DFT results

| Compound | Space group | System | Theory | Remark | Result | measured |
|---|---|---|---|---|---|---|
| ordered BaSe0.25Te0.75 | Pmmm | P-on-Te substitution (P(Te)) (site 2 of 2), 1 in 12 | HSE06 | - | total magnetization of the cell 1 μB; largest local spin magnetic moment μ_spin 0.308 μB | - |
| Ga5AlAsSb5 | Pm | - | HSE06 | - | calculated max. energy gap near E_F 0.550 eV; calculated occupied-unoccupied gap 0.550 eV | - |
| Y2RuIn3 | P63/mmc | - | PBEsol | without LO-TO splitting | highest phonon wavenumber at q = 0 (without LO–TO splitting) 244 1/cm | - |
| Cu3P2O8 | R3 | - | HSE06 | not the ground state | calculated occupied-unoccupied gap 3.372 eV; largest local spin magnetic moment μ_spin 0.778 μB | Cu3P2O8 (P-1): ordered moment 0.68 μB (for Cu) |
| Rh2CuAl8(0 1 0) surface | C2/m | 13.6 Å film | HISS | - | calculated band gap 0.00 eV | - |
| Pt2Cu5 | C2/c | (001) surface, 10.2 Å film | PET-OMat-S (machine-learned potential) | - | E_surf 1.86 J/m2 | - |
| BaPd2InGe(1 0 0) surface | P4/nmm | 6.7 Å film | HSEsol | - | work function Φ 3.44 eV | - |
| NiCu(0 0 1) surface | C2/m | 4.2 Å film | PBEsol | - | E_surf 2.15 J/m2 | - |
| Rb2LiRhBr6 | P-3m1 | - | MS1 | doubtful: it includes the strain energy of another functional's geometry | formation energy per atom -1.37 eV/atom | - |
| Sr2ZnSeO6 | Fm-3m | - | HSEsol | - | calculated band gap 2.14 eV | - |
| SrCaCo4GaB3 | C2 | - | AM05 | - | N(E) within ~0.4 eV of E_F 0.365 states/eV per atom | - |
| Cs2RbFeF6(1 1 0) surface | Fm-3m | 6.5 Å film | HISS | - | electron affinity 1.52 eV | - |
| SnPtS3Se | Cm | neutral S-on-Se antisite, 36-atom cell | DD-RSH-CAM | - | calculated max. energy gap near E_F 1.444 eV; calculated occupied-unoccupied gap 1.444 eV | - |
| ordered LiBa0.5Ca0.5P(11-20) surface | P-3m1 | 6.6 Å film | r²SCAN | - | E_vac − E_VBM 3.43 eV | - |
| ZrCoZn4 | Pmma | Cu-on-Co substitution (Cu(Co)), 25% Cu | rMS-RPBEl | - | N(E) within ~0.4 eV of E_F 0.469 states/eV per atom | - |
| Hf6CuAs2(10-10) surface | P-62m | 12.7 Å film | HSE06 | - | N(E) within ~0.2 eV of E_F 0.638 states/eV per atom | - |